Calculated properties

crystal & symmetry & system & method & atomic volume [Å3/atom] & expt. \\
\hline
Ca3NSb & P63/mmc & - & DFT-r2SCAN & 24.1 & Ca3NSb (Pm-3m): volume 22.87 Å³/atom (diffraction) \\
hafnium titanium molybdenum nitride (HfTi2MoN4) & P3m1, #156 & - & mBEEF & 10.0 & - \\
Mg2TeO5 & Cmcm, #63 & - & DFT-HSE06 & 12.1 & - \\
Ga2Al4N3P3 & Cm & - & DFT-HSE06 & 15.0 & - \\
CdIn2SiAs3P & Cm, #8 & - & PET-OMAD-S (machine-learned potential) & 25.2 & - \\
Ba2Zn2AsSbF2 & P4mm, #99 & -0.5% uniaxial strain along [100] & GAM & 24.3 & - \\
CuAg3Ge2Se2Te4 & P1, #1 & - & PET-OMat-S (machine-learned potential) & 29.1 & - \\
TaPt2Ni intermetallic & I-4m2, #119 & - & EAM (force field) & 14.5 & - \\
Ag2HgSnSe2S2 & C2 & - & B1WC & 25.4 & - \\
sodium tin hydride (NaSnH) & Ama2, #40 & - & PET-OMAD-S (machine-learned potential) & 21.0 & - \\
LiHgBiF6 & P3 & - & SCAN+rVV10 & 12.0 & - \\
C15 SrPd2 & - & - & revTPSS & 19.9 & volume 19.97 Å³/atom (diffraction) \\